Calculated properties

Measurements on KAlO2 (Pbca) find a volume of 14.35 Å³/atom (diffraction). According to r2SCAN+rVV10, potassium aluminate (KAlO2) [P41212, No. 92] has a volume of 14.4 Å³ per atom. Experiment gives Rb2PbO3 (Cmc21) a volume of 20.34 Å³/atom (diffraction). At the hybrid DFT (HSE06) level, Rb2PbO3 [Cmc21] shows a volume of 20.5 Å³ per atom. According to r2SCAN+rVV10, Ag2PdBr6 [R-3, No. 148] has a field gradient Vzz at Br of 46.44 10²¹ V/m², an asymmetry η of the gradient at Br of 0.28, a quadrupole resonance frequency of ⁷⁹Br of 175.5 MHz and a quadrupole coupling of ⁷⁹Br of 346.6 MHz. Measurements on TaBO4 (behierite, I41/amd) find a density of 7.86 g/cm³. According to DFT (r2SCAN), TaBO4 [I41/a] has a density of 8.71 g/cm³, an energy above competing phases of 208 meV/atom and a cohesive energy of 6.97 eV/atom.